Computed values

CHGNet 0.3.0 (machine-learned potential) run on cubic FeLaO3, 6 GPa finished: cell volume per atom = 12 A^3/atom; vs experiment: FeLaO3 (Pnma) at ambient pressure: volume 12.11 Å³/atom (diffraction)
PET-MAD-S 1.6+D3(BJ) (machine-learned potential) run on ordered Mg0.375Zn0.625O (Cm), under biaxial strain of -2.25% in the (100) plane finished: cell volume per atom = 11 A^3/atom
PBEsol run on O9SnSr3Zr2 (Cmmm), 12 GPa finished: cell volume per atom = 13 A^3/atom
r²SCAN+rVV10 run on ordered In0.5Ga0.5S (P6_3mc) finished: cell volume per atom = 24 A^3/atom
PBEsol run on Ca2O6TiZr (P4mm) finished: cell volume per atom = 13 A^3/atom
PBE run on CdHgS2 (P-4m2) finished: cell volume per atom = 27 A^3/atom
SevenNet-l3i5 (machine-learned potential) run on Al2BaO6Sn (I-42m) finished: cell volume per atom = 11 A^3/atom
PET-MAD-S 1.6 (machine-learned potential) run on Na3V6N11 (P4bm), +3.6% biaxial strain in the (100) plane finished: cell volume per atom = 15 A^3/atom
PET-OMAD-S (machine-learned potential) run on C2SiTa (P6_3mc), 5 GPa finished: cell volume per atom = 12 A^3/atom
SevenNet-l3i5 (machine-learned potential) run on HfNb2 (Fd-3m) finished: cell volume per atom = 20 A^3/atom
MACE-MPA-0+D3(BJ) (machine-learned potential) run on ordered Mg0.25Cd0.75Se (Amm2), [100] axis strained uniaxially by -3% finished: cell volume per atom = 28 A^3/atom
LDA run on AgAu2Ni (Pmm2), 16 GPa finished: cell volume per atom = 14 A^3/atom